DFT results

DFT (PBEsol) gives the (001) surface of C54 TiSi2 (space group Fddd) (10.6 Å film) a density of states within about 0.2 eV of the Fermi energy of 0.557 states/eV per atom.
As measured, MnP (Pnma) has an ordered moment of 1.3 μB (for Mn). DFT (LDA) gives B31 MnP a density of states within about 0.2 eV of the Fermi energy of 0.655 states/eV per atom, a spin polarisation near the Fermi level of -27.29 % and a largest local magnetic moment (spin contribution) of 1.263 Bohr magnetons.
DFT (PBEsol) predicts that a (11-20) film of HfWC (about 8 Å thick, with Nb for the outermost Hf) has a density of states within about 0.2 eV of the Fermi energy of 0.614 states/eV per atom.
rev-vdW-DF2 predicts that a TiHfN(010) slab (space group Cmmm) (t$_{film}$ = 11.2 Å) has a density of states within about 0.2 eV of the Fermi energy of 0.826 states/eV per atom.
DFT (PBE) predicts that a film, in (110) orientation, of Ca (about 14 Å thick, with strontium in place of the outermost calcium) has a density of states within about 0.2 eV of the Fermi energy of 1.429 states/eV per atom.
DFT (PBEsol) predicts that a Sn$_{2}$Na(100) slab (space group Fmmm) (t$_{film}$ = 11.6 Å) (remark: doubtful) has a density of states within about 0.2 eV of the Fermi energy of 0.377 states/eV per atom.
DFT (r2SCAN) gives NiLaMg$_{2}$ (space group Cmcm) a density of states within about 0.2 eV of the Fermi energy of 0.551 states/eV per atom.
optB88-vdW gives a free-standing 2D crystal of TiS$_{2}$ (space group P$\bar{3}$m1) (2 ML) (remark: doubtful) a density of states within about 0.2 eV of the Fermi energy of 0.098 states/eV per atom.